Computed values

compound  space group  experiment  theory  remark  net magnetic moment μ [Bohr magnetons per atom]
SeOF9P  Pnma  -  r2SCAN+rVV10  -  0.00
K2GeOS2  P-1  -  r2SCAN  -  0.00
AuMn3N  Pm-3m  -  r2SCAN  the magnetic order is undecided  2.20
Cd4MnTe5  I-4m2  -  r2SCAN+rVV10  -  0.00
SnCoZr  P-62m  -  r2SCAN  -  0.00
dichromium carbide (Cr2C)  Pbcn  -  r2SCAN  -  0.00
SrLi2P2  I4/mmm  -  LAK  -  0.00
ZnBa2F6  I4/mmm  -  r2SCAN  -  0.00
antiperovskite PdFe3N  -  -  r2SCAN  -  1.76
FeSc6As2  P-62m  -  r2SCAN  -  0.06
Pd3BiO6  Cmmm  -  r2SCAN  -  0.00
beta-beryllium hydroxide  -  -  r2SCAN  -  0.00
alpha-lithium oxide  -  -  r2SCAN+rVV10  -  0.00
V4Bi6SrO20  P-1  -  HSE06  -  0.00
cadmium hexafluorozirconate (CdZrF6)  Fm-3m  -  r2SCAN  -  0.00
Sc2Sr3O6  I4/mmm  -  r2SCAN  -  0.00
CoLaSb3  Pbcm  -  r2SCAN  the magnetic order is undecided  0.13
C40 niobium digermanide  -  -  r2SCAN  -  0.00
BeZn2O3  Imm2  -  HSE06  -  0.00
Y2SeS2  Pnma  -  r2SCAN  -  0.00
VTe5  Cmcm  -  r2SCAN  -  0.00
6H-BaFeO3  P63/mmc  BaFeO3 (cubic perovskite, Pm-3m): saturation moment per atom 0.7 μB (powder, in a saturating field, magnetisation)  r2SCAN+U  the magnetic order is undecided  0.00
SnTi3N  Pm-3m  -  r2SCAN  -  0.58
SnCd2Se4  I-4  -  r2SCAN+rVV10  -  0.00